DFT results

formula & space group & case & measured & functional & remark & result \\
\hline
Sb₂CrS₆ & P-1 & - & - & HSE06 & - & max. atomic spin moment ms 2.986 μ_B \\
CdCo₂F₆ & P-31m & (10-11) facet, 13.2 Å film & - & r2SCAN & - & max. atomic spin moment ms 2.691 μ_B \\
Ca₂CrTaO₆ & C2/m & - & - & PBEsol+SOC & not the ground state & max. atomic spin moment ms 2.679 μ_B; magnitude of the largest atomic orbital magnetic moment 0.048 μ_B \\
RbKMn₂F₆ & I-42m & - & - & HSE06 & not the ground state & max. atomic spin moment ms 4.652 μ_B \\
MgHOF & Pnma & P substitutional on O, 1 in 8 & - & HSE06 & doubtful: two programs disagree under PBEsol & max. atomic spin moment ms 0.378 μ_B \\
CaV₂O₅ & P2₁/m & - & - & LDA & - & max. atomic spin moment ms 0.994 μ_B \\
Sr₃V₂O₈ & R-3m & Sn substitutional on vanadium, 25% Sn & - & TASK & doubtful: the cell's symmetry or starting geometry may have kept it from a lower structure & max. atomic spin moment ms 0.310 μ_B \\
Rb2CdNiF6 & Fm-3m & - & - & mBJ & not the ground state & max. atomic spin moment ms 1.864 μ_B \\
rhombohedral CrCl₃ & - & Pt substitutional on Cr, 1 in 8 & - & HSE06 & doubtful & max. atomic spin moment ms 2.772 μ_B \\
SrTiF5 & C2/c & - & - & vdW-DF-cx & - & max. atomic spin moment ms 0.918 μ_B \\
Cs2IrOCl5 & Cmcm & - & - & r2SCAN & - & max. atomic spin moment ms 0.840 μ_B \\
SrMn₂SiGe & Cmcm & - & - & optB86b-vdW & doubtful: the result may owe much to the strain of another method's geometry & max. atomic spin moment ms 3.140 μ_B \\
NpO₂F₂ & R-3m & two-dimensional crystal, 2 layers & - & mBEEF & - & max. atomic spin moment ms 1.082 μ_B \\
VNbO₄ & P2/c & (0 0 1) facet, 7.5 Å film & - & HSE06 & - & max. atomic spin moment ms 1.623 μ_B \\
wurtzite-stannite Cu₂MnSiS₄ & - & - & ordered moment = 4.1 μB (for Mn, give or take 0.1, at 2 K, by neutron diffraction, on a powder) & MS-PBEl & - & max. atomic spin moment ms 4.343 μ_B \\
chalcopyrite ZnSiP₂ & - & Hf substitutional on Zn, 1 in 8 & - & BEEF-vdW & - & max. atomic spin moment ms 0.695 μ_B \\
Ruddlesden-Popper Sr3Fe2O6 & I4/mmm & (101) surface, 3.7 Å film & - & PBEsol & not the ground state & max. atomic spin moment ms 3.570 μ_B \\
monoclinic Sr₂CoWO₆ & - & - & ordered moment = 2.35 μB (powder, for Co, 4 K, neutron diffraction) & r2SCAN & - & max. atomic spin moment ms 2.657 μ_B \\
TiGa₁₃Al₂As₁₆ & R3 & - & - & PBEsol & - & max. atomic spin moment ms 0.580 μ_B \\
Y2ZnMnO6 & C2/m & - & - & r2SCAN & - & max. atomic spin moment ms 2.632 μ_B \\
delafossite YCuO₂ & R-3m & Rh substitutional on Cu, 25% Rh & - & HSE06 & doubtful: differences from other cells or methods may come from unequal k-meshes, smearings or other settings & max. atomic spin moment ms 1.413 μ_B \\
PrZnSbO & P4/nmm & - & - & HSE06 & - & max. atomic spin moment ms 1.888 μ_B \\
Fr2ScTlBr6 & Fm-3m & neutral Tl interstitial, 30-atom cell & - & TM & doubtful & max. atomic spin moment ms 0.246 μ_B \\
VH4O2I2 & C2/m & - & - & r2SCAN & - & max. atomic spin moment ms 2.576 μ_B \\
ScInCrF₆ & C2 & - & - & r2SCAN & - & max. atomic spin moment ms 3.296 μ_B \\
LiCrGe₂O₆ & C2/c & (0 0 1) facet, 10.2 Å film & - & PBEsol+U & - & max. atomic spin moment ms 2.976 μ_B \\
LiAgPbMnCl6 & R3 & - & - & PBEsol+SOC & - & max. atomic spin moment ms 4.422 μ_B; magnitude of the largest atomic orbital magnetic moment 0.005 μ_B \\
MnFe₂Al & I4/mmm & - & - & MS-PBEl & - & max. atomic spin moment ms 2.207 μ_B \\
VTeI & P21/m & - & - & MVS & - & max. atomic spin moment ms 2.089 μ_B \\
rutile VO₂ & - & (1 0 1) facet, 9.5 Å film & - & HSE06 & - & max. atomic spin moment ms 1.296 μ_B \\
Ga₁₄PbAl₁₀N₂₅ & P1 & - & - & r2SCAN+rVV10 & - & max. atomic spin moment ms 0.191 μ_B \\
CdI2 & - & S substituting for I in a sheet, 1 in 24 & - & r2SCAN & doubtful & max. atomic spin moment ms 0.620 μ_B \\